Simulation summary

Rb2GaCrI6 [P-1] by r2SCAN meta-GGA → ΔEf -1.00 eV/atom
NbSe2S2 [P-1] by G0W0 with spin-orbit coupling → calculated VBM–CBM gap 1.11 eV
CsYTe2 [P3m1] by perturbation theory for the dielectric response (r2SCAN) → clamped-ion dielectric constant ε∞ for polaron modeling 5.83
CsClF4 [C2/m] by HSE06 hybrid DFT → ΔEf -1.39 eV/atom
Na2BaH3I [I4mm] by rev-vdW-DF2 → atomic volume 21.8 Å³ per atom
AgTmGe2S4 [Pm] by r2SCAN+rVV10 (remark: 4f moments left out) → net spin moment 0.00 μB/atom
KZnAs [P-6m2] by r2SCAN meta-GGA → atomic volume 26.4 Å³ per atom; vs experimental value: KZnAs (P63/mmc): volume 26.43 Å³/atom (diffraction)
Rb2RhInH6 [Fm-3m] by r2SCAN, averaged at 300 K → mean hole effective mass mh* 0.15 m_e
NbOBr2 [C2] by r2SCAN+rVV10 with independent particles and HSE06's gap, where absorption reaches 1 per μm (remark: by direct transitions alone, 0.33 eV above the indirect gap) → optical absorption edge taken at α = 1 μm⁻¹ 2.11 eV
LiS4Cl [C2] by r2SCAN+rVV10 → atomic volume 26.6 Å³ per atom
BaTaS3 [P63/mmc] by r2SCAN+rVV10 → ΔEf -1.78 eV/atom
Ra2Pd2Tl [Immm] by r2SCAN meta-GGA → net spin moment 0.00 μB/atom
CsCaPd2H4 [P4/mmm] by r2SCAN meta-GGA → crystal density 5.54 g/cm³, energy relative to competing phases 32 meV atom⁻¹, E_coh per atom 3.00 eV/atom, DOS(EF) 0.16 per eV per atom
BiAl(BO3)2 [C2] by HSE06 hybrid DFT → static εr 6.3
YRh3H [Pm-3m] by linear response in r2SCAN → total EPC strength 0.53
ScCoC2 [Amm2] by r2SCAN meta-GGA → crystal density 5.10 g/cm³, energy relative to competing phases 2 meV atom⁻¹, E_coh per atom 6.35 eV/atom, DOS(EF) 0.36 per eV per atom